trigonal Mg2ZnO3 (P-3m1) (+1% isotropic strain within the (0001) plane) was studied in DFT (LDA), where its calculated band gap equals 3.27 eV.

Within HSE06@PBE, trigonal InNO4 (P3221) is found to have a calculated band gap of 3.35 eV.

Within MACE-MPA-0 (machine-learned potential), CoPtSi4 (R-3m) (remark: without LO-TO splitting) is found to have a highest phonon wavenumber at q = 0 (without LO–TO splitting) of 366 cm^-1.

Within GW (G0W0@PBEsol), HgTe (P3221) is found to have a calculated band gap of 1.08 eV. Experiment gives HgTe (F-43m) a band gap of 0 eV (a semimetal, at an unstated temperature).

Within PBEsol+D3(BJ), rock salt caesium bromide (-4.5% isotropic strain within the (001) plane) is found to have a frequency of the lowest Γ-point optical mode (negative values denote imaginary frequencies) of 73.59 cm^-1.

Within rev-vdW-DF2, trigonal W2SSeTe2 (P3m1) is found to have an atomic volume of 22.1 Å^3/atom.

trigonal WMoSe3Te (P3m1) (-1.5% [1-100] uniaxial strain) was studied in PBE+D3(BJ), where its atomic volume equals 20.6 Å^3/atom.

Within DFT (PBEsol), orthorhombic SnPb2S3 (Immm) (+3% isotropic strain within the (001) plane) is found to have a unit cell dimension a of 4.256 Å, a unit-cell edge length b of 6.025 Å, a unit cell dimension c of 12.13 Å, a density ρ of 6.716 g cm⁻³, a nearest-neighbor distance averaged over all atoms of 2.919 Å and a shortest Pb nearest-neighbour distance of 2.942 Å.

monoclinic WReSe4 (P21/m) was studied in DFT (r2SCAN) (remark: doubtful: it includes the strain energy of another functional's geometry), where its E_f equals -0.42 eV per atom.

Within DFT (PBEsol), L12 lanthanum tristannide is found to have a mean Fermi velocity ⟨v_F⟩ of 6.225 10⁵ m/s.

monoclinic NaCoZr2F11 (C2/m) (ε = +2% along [010], all other strain components zero) was studied in DFT (PBEsol) (remark: doubtful), where its strain energy equals 2.267 meV atom⁻¹.

Within DFT (r2SCAN), orthorhombic CoMoO3F2 (Cmcm) is found to have a total magnetic moment per atom of 0.43 μB/atom.

Within DFT (PBE), orthorhombic Sr3Ru2SnO9 (Cmmm) (+0.75% isotropic strain within the (001) plane) (remark: doubtful) is found to have a strain energy of 1.507 meV atom⁻¹.

Within r2SCAN+D4, CuAu-ordered GaAlAs2 (P-4m2) (+3% uniaxial strain along [100]) is found to have an atomic volume of 22.9 Å^3/atom.

Within DFT (r2SCAN), Au2In6Sn (P-3m1) (P3m1 order with 33% unlike pairs) is found to have an E − E(P-3m1 order, 33% unlike pairs) of -0.195 meV atom⁻¹.

hexagonal Nb2VRh9 (P63/mmc) was studied in DFT (PBE), where its total magnetic moment per atom equals 0.00 μB/atom.